First-principles data

BaPbO₂S (P4/mmm) | MACE-MPA-0 (machine-learned potential) | lowest zone-centre optic mode frequency (negative when imaginary) -179.1 cm-1
Ba₂YNbO₆ (Fm3̄m), +1% isotropic strain within the (111) plane | GGA-PBEsol (remark: doubtful: the result may have an error that comes from the set-up or the analysis) | effective mass of electrons 0.66 m_e
Li₂H₆SeSO₁₀ (P1) | GGA-PBEsol | Hill-averaged shear modulus GH 9.05 GPa | Hill-averaged Young's modulus 23.23 GPa | Hill-averaged Poisson ratio 0.283 | vL (polycrystal) 3.495 km s⁻¹ | polycrystalline shear wave velocity 1.922 km s⁻¹ | Debye temperature from elastic wave velocities 297.5 K
cubic BaSnO₃ (Pm3̄m), +0.5% strain applied along the [111] axis | GGA-PBEsol | ΔE vs. the undeformed cell 0.207 meV/atom | σ (uniaxial, tension positive) 1.137 GPa
PbAl₂ZrO₆ (P4/mmm) | PW91 | effective mass of electrons 0.71 m_e
Sc₂SeTe₂, two-dimensional crystal, uniaxially strained in-plane by +2.4%, normal to a shortest lattice vector | GGA-PBEsol | CBM depth below vacuum 4.8 eV
NiMn (R3̄m) | PET-OMat-S (machine-learned potential) | atomic volume 11 A^3/atom; vs lab value: NiMn (P4/mmm): volume 11.89 Å³/atom (diffraction)
GaAlO3 (R3c), +0.8% uniaxial strain along [0001] | GGA-PBEsol | a 4.882 angstrom | cell length c 13.31 angstrom | D_calc 5.248 g/cm³ | average nearest-neighbour interatomic distance 1.887 angstrom | d_min(Al–first shell) 1.880 angstrom | maximum first-shell bond length around aluminum 1.973 angstrom
MgCrO₂ (R3̄m) | HSE03 (remark: not the ground state) | total magnetic moment per atom 0.5 μB/atom
ZrTa₃Si₄ (Cmc2₁) | r2SCAN meta-GGA | atomic volume 16 A^3/atom
ordered Mg₀.₅Zn₀.₅Al₂O₄ (F4̄3m), P = 20 GPa | HSE06@PBE | calculated Eg 7.0 eV
Ti₃Hf₂CrN₆ (P6̄) | GGA-PBEsol | E_form -1.4 eV/atom
InGa₂P₃ (Imm2), -2% isotropic strain within the (001) plane | HSE06@PBE | calculated Eg (direct) 2.189 eV
WN (P6₃mc) | GGA-PBE | electronic DOS in a window of about ±0.2 eV centered on the Fermi energy 0.703 states/eV per atom | average band velocity magnitude at EF 3.850 10⁵ m/s | Hill-averaged shear modulus GH 70.63 GPa | Hill-averaged Young's modulus 196.5 GPa | second-order elastic constant C11 352.3 GPa | second-order elastic constant C12 242.0 GPa; vs lab value: WN (phase not stated): Young's modulus 390 GPa (single crystal)
LaLuTaNbO₈ (P2), +2% isotropic strain within the (010) plane | r2SCAN meta-GGA (remark: doubtful) | effective mass of electrons 2.98 m_e
ScNiP (Pnma) | r2SCAN meta-GGA | electronic DOS in a window of about ±0.4 eV centered on the Fermi energy 0.222 states/eV per atom
ZrW₄N₅ (I4/m) | r2SCAN meta-GGA | atomic volume 11 A^3/atom
K₂ZrWO₆ (P4/mmm) | GGA-PBEsol | atomic volume 13 A^3/atom
SrNbBiS₆ (P312) | r2SCAN meta-GGA | electronic DOS in a window of about ±0.2 eV centered on the Fermi energy 0.412 states/eV per atom
ordered In₀.₅Ga₀.₅As₀.₅Sb₀.₅ (R3m) | GGA-PBE | a 4.385 angstrom | cell length c 21.67 angstrom | D_calc 5.264 g/cm³ | average nearest-neighbour interatomic distance 2.654 angstrom | d_min(Sb–first shell) 2.688 angstrom | maximum first-shell bond length around antimony 2.783 angstrom
ordered Hf₀.₅Zr₀.₂₅Ti₀.₂₅O₂ (P4̄m2) | PBE0 | calculated Eg (direct) 4.855 eV
ordered W₀.₅Mo₀.₅ (Ama2) | SCAN | E_form 0.1 eV/atom
ordered Zn₀.₅Hg₀.₅S₀.₅Se₀.₅ (Pmm2), -1.5% isotropic strain within the (001) plane | SCAN | atomic volume 24 A^3/atom
Ga2AlNAs2 (P3m1) | PET-MAD-S 1.6 (machine-learned potential) | second-order elastic constant C44 42.93 GPa | Hill-averaged Poisson ratio 0.295 | theoretical Vickers hardness (Hv, empirical model) 6.484 GPa | vL (polycrystal) 5.450 km s⁻¹ | polycrystalline shear wave velocity 2.941 km s⁻¹ | Debye temperature from elastic wave velocities 370.1 K
ordered In₀.₅Ga₀.₂₅Al₀.₂₅As (Fmm2) | GGA-PBE (remark: doubtful: the gap is so narrow that the bands may be crossed or inverted) | calculated Eg (direct) 0.120 eV
WMoSe4 (P-6m2), +1.5% biaxial strain in the (0001) plane, other dimensions held | GLLB-SC | calculated Eg (direct) 1.484 eV; vs lab value: unstrained WMoSe4 (alloy, P63/mmc): smallest direct gap 1.56 eV (optical absorption at room temperature)
10H-ZnS, +2% isotropic strain within the (101̄0) plane | PBE+D3 | calculated Eg (direct) 1.767 eV; vs lab value: unstrained ZnS (zincblende, F-43m): band gap 3.66 eV (300 K)
InAl₂N₂As (I4̄m2) | PET-OMAD-S (machine-learned potential) | lowest zone-centre optic mode frequency (negative when imaginary) 116.8 cm-1
ordered Cd₀.₂₅Zn₀.₇₅Te (P3m1), +1.5% strain applied along the [0001] axis | PBE+D4 | ΔE vs. the undeformed cell 1.628 meV/atom | σ (uniaxial, tension positive) 1.167 GPa
wurtzite AlP, -3.6% isotropic strain within the (112̄0) plane | GW (G0W0 from LDA) | calculated Eg (direct) 2.830 eV; vs lab value: unstrained AlP (F-43m): smallest direct gap 3.62 eV (experimental value from Madelung's handbook)
orthorhombic BaTiO₃ | GGA-PBE | atomic volume 13 A^3/atom; vs lab value: volume 12.87 Å³/atom (diffraction)
CrMnTe₂ (Pnnm), +0.75% isotropic strain within the (001) plane | DFT-LDA | calculated Eg 0.0 eV